{"compound": "monoclinic bismuth diselenide (BiSe₂)", "space_group": "C2/m", "method": "GW (G0W0@r2SCAN)", "calculated least direct gap [eV]": 1.33, "quasiparticle weight at valence top": 0.76, "quasiparticle weight at conduction bottom": 0.78, "calculated band gap with spin-orbit coupling [eV]": 0.79, "calculated least direct gap with spin-orbit coupling [eV]": 0.99}
{"compound": "rhombohedral Ba₃Lu₄O₉", "space_group": "R32", "method": "HSE06 hybrid DFT", "calculated least direct gap [eV]": 4.70, "calculated band gap with spin-orbit coupling [eV]": 4.67, "calculated least direct gap with spin-orbit coupling [eV]": 4.67, "measured": "Ba3Lu4O9 (R3): band gap = 5.64 eV (powder, diffuse reflectance)"}
{"compound": "rhombohedral PbCo₂(AsO₄)₂", "space_group": "R-3", "method": "HSE06 hybrid DFT", "calculated least direct gap [eV]": 3.86, "calculated band gap with spin-orbit coupling [eV]": 3.57}
{"compound": "monoclinic NaTlCa₂Cl₈", "space_group": "P2/m", "method": "HSE06 hybrid DFT", "calculated least direct gap [eV]": 3.38, "calculated band gap with spin-orbit coupling [eV]": 3.27, "calculated least direct gap with spin-orbit coupling [eV]": 3.37}
{"compound": "monoclinic Cs₂SrSn₂Se₄", "space_group": "C2/m", "method": "HSE06 hybrid DFT", "calculated least direct gap [eV]": 1.32, "calculated band gap with spin-orbit coupling [eV]": 1.20, "calculated least direct gap with spin-orbit coupling [eV]": 1.29}
{"compound": "Li2C2O4", "space_group": "P21/c", "method": "HSE06 hybrid DFT", "calculated least direct gap [eV]": 5.34, "calculated band gap with spin-orbit coupling [eV]": 5.33}
{"compound": "monoclinic CsLiCd₂Cl₆", "space_group": "C2/c", "method": "r2SCAN+rVV10", "calculated least direct gap [eV]": 4.09}
{"compound": "monoclinic Cs₅BrF₄", "space_group": "C2/m", "method": "HSE06 hybrid DFT", "calculated least direct gap [eV]": 5.80, "calculated band gap with spin-orbit coupling [eV]": 5.74}
{"compound": "rhombohedral Na₂InPuI₆", "space_group": "R3", "method": "HSE06 hybrid DFT", "calculated least direct gap [eV]": 2.11}
{"compound": "C12H10Cl2N2", "space_group": "P21/c", "method": "r2SCAN+rVV10", "calculated least direct gap [eV]": 3.29}
{"compound": "orthorhombic BaCaZnAs₂", "space_group": "Cmc2₁", "method": "HSE06 hybrid DFT", "calculated least direct gap [eV]": 1.22, "calculated band gap with spin-orbit coupling [eV]": 0.98}
{"compound": "orthorhombic Na₂MgCoF₇", "space_group": "Imma", "method": "r2SCAN+U", "calculated least direct gap [eV]": 2.68}
{"compound": "orthorhombic NaIn(TeO₃)₂", "space_group": "Pbca", "method": "HSE06 hybrid DFT", "calculated least direct gap [eV]": 4.34, "calculated band gap with spin-orbit coupling [eV]": 4.29, "calculated least direct gap with spin-orbit coupling [eV]": 4.29}
{"compound": "triclinic C₁₃H₁₄N₂O", "space_group": "P-1", "method": "r2SCAN+rVV10", "calculated least direct gap [eV]": 2.07}
{"compound": "monoclinic potassium lutetium pyrophosphate (KLuP₂O₇)", "space_group": "P2₁/c", "method": "r2SCAN meta-GGA", "calculated least direct gap [eV]": 5.90}
{"compound": "CaGe2O5", "space_group": "P-1", "method": "HSE06 hybrid DFT", "calculated least direct gap [eV]": 4.66, "calculated band gap with spin-orbit coupling [eV]": 4.63}
{"compound": "hexagonal Ca₇H₁₂At₂", "space_group": "P-6", "method": "HSE06 hybrid DFT", "calculated least direct gap [eV]": 4.31, "calculated band gap with spin-orbit coupling [eV]": 3.28, "calculated least direct gap with spin-orbit coupling [eV]": 3.83}
{"compound": "hexagonal Na₂Ba₂BiSb", "space_group": "P-6m2", "method": "r2SCAN+rVV10", "calculated least direct gap [eV]": 0.87, "calculated band gap with spin-orbit coupling [eV]": 0.25}
{"compound": "rhombohedral Cu₂MgCr₄S₈", "space_group": "R-3m", "method": "HSE06 hybrid DFT", "calculated least direct gap [eV]": 1.61}
{"compound": "Sc2V3O8", "space_group": "P-1", "method": "HSE06 hybrid DFT", "calculated least direct gap [eV]": 2.02}
{"compound": "monoclinic Na₂Mn₂PdO₆", "space_group": "C2/m", "method": "r2SCAN+U", "calculated least direct gap [eV]": 1.36}
{"compound": "monoclinic NaTl₃Np₂S₆", "space_group": "C2/m", "method": "r2SCAN+rVV10", "calculated least direct gap [eV]": 0.74, "calculated band gap with spin-orbit coupling [eV]": 0.58}
{"compound": "tetragonal K₃Mn₂Cl₇", "space_group": "I4/mmm", "method": "HSE06 hybrid DFT", "calculated least direct gap [eV]": 5.61}
{"compound": "triclinic C₈H₈N₄O₂", "space_group": "P-1", "method": "HSE06 hybrid DFT", "calculated least direct gap [eV]": 3.80, "calculated band gap with spin-orbit coupling [eV]": 3.79}